{"formula": "CsCl-type AlNi", "xc": "r2SCAN", "mean atomic volume [A^3/atom]": 12, "measured": "volume 11.96 Å³/atom (diffraction)"}
{"formula": "NiFeO₂", "sg": "C2/m, #12", "case": "+2% biaxial strain in the (100) plane, other dimensions held", "xc": "MACE-MPA-0 (machine-learned potential)", "remark": "doubtful", "E_strain [meV per atom]": 10.67, "mean in-plane normal stress in the tension-positive convention [GPa]": 8.021}
{"formula": "B₃Sb₂As", "sg": "Imm2, #44", "xc": "rev-vdW-DF2", "calculated minimum direct energy gap [eV]": 1.357}
{"formula": "In₆PAs₃Sb₂", "sg": "P3m1, #156", "xc": "PBE", "mean atomic volume [A^3/atom]": 25}
{"formula": "PtSnS₃Se", "sg": "P3m1, #156", "case": "-2.4% biaxial strain in the (0001) plane", "xc": "PBE+D3(BJ)", "unit-cell parameter a [Å]": 3.560, "c [Å]": 11.32, "volumetric mass density [g/cm3]": 6.534, "average nearest-neighbor distance ⟨dNN⟩ [Å]": 2.491, "distance from sulfur to the closest atom in its first coordination shell [Å]": 2.390, "longest S bond length in the first coordination shell [Å]": 2.559}
{"formula": "BiTlS₂", "sg": "R3̄m, #166", "xc": "r2SCAN", "remark": "without LO-TO splitting", "highest Γ-point phonon frequency [cm⁻¹]": 244}
{"formula": "GeSi₃", "sg": "P2/m, #10", "case": "-1.6% biaxial strain in the (100) plane", "xc": "Tersoff (force field)", "E_strain [meV per atom]": 6.944, "mean in-plane normal stress in the tension-positive convention [GPa]": -3.445}
{"formula": "SnTiSe₄", "sg": "P3m1, #156", "case": "+1% biaxial strain in the (0001) plane", "xc": "PET-MAD-S 1.6+D3(BJ) (machine-learned potential)", "E_strain [meV per atom]": 2.119, "mean in-plane normal stress in the tension-positive convention [GPa]": 1.364}
{"formula": "CdRuPSb", "sg": "R3m", "xc": "PET-OMAD-S (machine-learned potential)", "mean atomic volume [A^3/atom]": 22}
{"formula": "BiSbTe₃", "case": "freestanding sheet", "xc": "PBEsol", "lowest ω_opt(Γ) (< 0 if imaginary) [cm⁻¹]": 42.82}
{"formula": "Li₂NaTe₃", "sg": "P6̄2m, #189", "xc": "PBEsol", "volumetric mass density [g/cm3]": 4.274, "average nearest-neighbor distance ⟨dNN⟩ [Å]": 2.973, "unit-cell parameter a [Å]": 7.873, "c [Å]": 6.074, "average first-shell bond length around the Te site [Å]": 2.924}
{"formula": "InAg₃Au", "sg": "R3m, #160", "xc": "rSCAN", "remark": "doubtful: it includes the strain energy of another functional's geometry", "E_form [eV atom⁻¹]": 0.0}